Computed values

| crystal | symmetry | system | method | remark | result | measured |
|---|---|---|---|---|---|---|
| MoW3S2Se6 | - | 2D sheet, +2% biaxial strain in its plane | PW91 | - | theoretical band gap 1.4 eV | - |
| Pb3Zr2TiO9 | Amm2 | - | PBE | - | theoretical smallest direct gap 2.863 eV | - |
| Pb2SeTe | P4/mmm | - | rSCAN | doubtful: it includes the strain energy of another functional's geometry | energy of formation -0.5 eV/atom | - |
| Ge2SSe | - | 2D sheet, +1% biaxial strain in its plane | r2SCAN+rVV10 | - | electron affinity 3.3 eV | - |
| BaSnF4 (barium tetrafluorostannate) | P4/nmm | - | HSE06@PBE | - | theoretical smallest direct gap 4.443 eV | - |
| half-Heusler TaFeSb | - | -0.5% biaxial strain in the (001) plane | PET-OMat-S (machine-learned potential) | - | volume 17 Å³/atom | - |
| Sc4InN5 | Immm | +2.4% uniaxial strain along [001], other dimensions held | PBE0 | - | theoretical band gap 2.3 eV | - |
| W2Mo2Se3Te5 | P3m1 | +0.8% biaxial strain in the (0001) plane | rev-vdW-DF2 | - | lattice constant a 3.475 Å; lattice constant c 27.25 Å; density 8.358 g/cm³; mean distance to the nearest neighbour 2.664 Å; shortest distance from W to its first shell of neighbours 2.726 Å; longest distance from W to its first shell of neighbours 2.728 Å | - |
| AgAlTe2 (silver aluminium telluride) | P-3m1 | -1.5% biaxial strain in the (0001) plane | PBE | - | strain normal to the (0001) plane 1.403 % | - |
| Hf5Nb3N8 | P2/m | -0.5% uniaxial strain along [100] | PBE | - | volume 11 Å³/atom | - |
| NaBiO3 (sodium bismuthate(V)) | R3c | - | r2SCAN | - | energy of formation -1.2 eV/atom | - |
| delta-TaN | Fm-3m | - | PBEsol | - | density 15.48 g/cm³; mean distance to the nearest neighbour 2.187 Å; lattice constant a 4.374 Å; mean distance from the Ta site to its 6 nearest neighbours 2.187 Å | density 15.6 g/cm³ (δ, fcc), a = 4.358 Å (powder) |
| Cs2InSbBr6 | Fm-3m | -3% biaxial strain in the (111) plane, other dimensions held | PBEsol | - | energy relative to the unstrained cell 9.930 meV/atom; mean in-plane stress, positive in tension -1.470 GPa | - |
| Mg2HgTe3 | Imm2 | - | PBE | - | density 4.968 g/cm³; mean distance to the nearest neighbour 2.827 Å; lattice constant a 4.652 Å; lattice constant b 13.89 Å; lattice constant c 6.536 Å; mean distance from the Mg site to its 4 nearest neighbours 2.818 Å | - |
| Al2In2BiAs2Sb | Pmm2 | -1% uniaxial strain along [010] | PET-OMat-S (machine-learned potential) | - | energy relative to the unstrained cell 0.592 meV/atom; uniaxial stress, positive in tension -0.623 GPa | - |
| Fe3PtNi3 | R3m | +1.2% biaxial strain in the (0001) plane | EAM (force field) | - | energy relative to the unstrained cell 3.066 meV/atom; mean in-plane stress, positive in tension 3.381 GPa | - |